[PBEsol] monoclinic Ge3 Pd1 Pt3 Si1 (Pm): volume = 15.8 Å³ per atom
[PBE] monoclinic Se8 Sn3 Ti1 (P2/m): density of states within about 0.4 eV of the Fermi level = 0.332 states/eV per atom
[PBE] Y2Fe2AlSb (Amm2): calculated band gap = 0.00 eV
[LDA] trigonal C8 Si7 Zr1 (P3m1): formation energy = -0.16 eV per atom
[PBEsol] CdZnSe2 (P-4m2): shear modulus (Hill average) = 20.70 GPa, Young's modulus (Hill average) = 55.54 GPa, energy relative to the R3m structure = -11.75 meV/atom, Poisson's ratio (Hill average) = 0.342, longitudinal speed of sound in a polycrystal = 3.944 km/s
[GLLB-SC] monoclinic Al1 B1 N4 Y2 (Cm), at 7.5 GPa: calculated band gap = 3.66 eV
[PBEsol] cubic Hf3 N4 Ti1 (Pm3̄m), +2% biaxial strain in the (111) plane: density of states within about 0.2 eV of the Fermi level = 0.371 states/eV per atom, energy relative to the unstrained cell = 12.48 meV/atom, mean in-plane stress, positive in tension = 9.455 GPa
[PBE] LuAlO3 (R3m), -3% biaxial strain in the (0001) plane: calculated band gap = 3.82 eV
[LDA] monoclinic C1 N1 Zr2 (C2/m): shortest distance from C to its first shell of neighbours = 2.261 Å, longest distance from C to its first shell of neighbours = 2.327 Å
[PBEsol] monoclinic Cl1 Cs1 O3 (P2₁/m) (remark: doubtful): lattice constant c = 7.529 Å
[revPBE] trigonal B1 Ga1 P2 (P3m1), +2% uniaxial strain along [0001]: volume = 16.8 Å³ per atom
[GLLB-SC] Bi4 O3 Te3, two-dimensional (2D) nanosheet: calculated band gap = 1.18 eV
[PBEsol] orthorhombic Fe1 Mn3 Ni1 Pd3 (Imm2), -3% uniaxial strain along [100] (remark: not the ground state): longest distance from Mn to its first shell of neighbours = 2.735 Å, mean transverse strain = 1.066 %
[PBE] orthorhombic Nb1 Sc1 Y2 (Pmm2): volume = 25.9 Å³ per atom
[LDA] Cd2AsCl (P3m1) (remark: doubtful): shear modulus (Hill average) = 9.74 GPa, Young's modulus (Hill average) = 26.88 GPa, elastic constant C11 = 72.24 GPa, elastic constant C12 = 48.21 GPa, elastic constant C13 = 24.45 GPa, elastic constant C33 = 35.17 GPa
[LDA] hexagonal B3 Ru2 (P6₃/mmc), -1% biaxial strain in the (0001) plane: volume = 9.0 Å³ per atom [expt.: unstrained B3 Ru2 (P63/mmc): volume = 9.36 Å³/atom (diffraction)]
[vdW-DF-cx] CaCdO2 (P4/mmm), on the lattice of CaCuO2 (remark: doubtful: the k-mesh, or the interpolation on it, may be too coarse): density of states within about 0.2 eV of the Fermi level = 0.138 states/eV per atom
[HSE06@PBE] trigonal Ga4 S1 Se3 (P3m1): calculated band gap = 1.67 eV
[MACE-MPA-0 (machine-learned potential)] LaScNb2O8 (I-4), +1.5% uniaxial strain along [001]: energy relative to the unstrained cell = 0.924 meV/atom, uniaxial stress, positive in tension = 1.554 GPa
[GW (G0W0 from PBE)] trigonal Ba1 K2 S2 (P3̄m1): calculated band gap = 4.23 eV
[PBEsol] hexagonal Cr1 Mo2 N6 Ti3 (P6̄), -1.5% biaxial strain in the (0001) plane: density of states within about 0.4 eV of the Fermi level = 0.294 states/eV per atom, spin polarisation near the Fermi level = 10.61 %, largest spin moment on one atom = 0.251 μB, energy relative to the unstrained cell = 9.286 meV/atom, mean in-plane stress, positive in tension = -9.812 GPa
[r2SCAN] trigonal Ge1 O8 Si2 Sn1 (P3), at 6 GPa: volume = 16.0 Å³ per atom
[PBE] GaAlN2 (R3m), +3% biaxial strain in the (0001) plane: strain normal to the (0001) plane = -1.081 %
[HSE06] monoclinic C3 Ge1 O8 (C2): calculated band gap = 6.31 eV